Calculated properties

| compound | space group | measured | theory | C33 [GPa] | C44 [GPa] | C66 [GPa] |
|---|---|---|---|---|---|---|
| rutile (TiO2) | - | C33 = 480 GPa, C44 = 125 GPa (rutile, single crystal, 293 K), C66 = 194 GPa (rutile, single crystal, 293 K) | vdW-DF2 | 443 | 112 | 201 |
| CrAs | Pnma | - | HSEsol | 154 | 107 | 54.8 |
| scheelite-type BaWO4 | I41/a | - | HSEsol | 87.1 | 28.9 | 38.3 |
| Cu | Fm-3m | C44 = 75.5 GPa, C66 = 75.2 GPa (single crystal) | vdW-DF-cx | 199 | 88.9 | 88.9 |
| rock-salt YSb | - | - | r2SCAN+rVV10 | 160 | 28.3 | 28.3 |
| Cr3Si-type Mo3Si | - | C44 = 130 GPa (single crystal, nanoindentation) | AM05 | 514 | 124 | 124 |
| MnBaF4 | #36 | - | LAK | 72.4 | 22.0 | 24.3 |
| orthorhombic VInO4 | - | - | vdW-DF2 | 126 | 41.8 | 32.6 |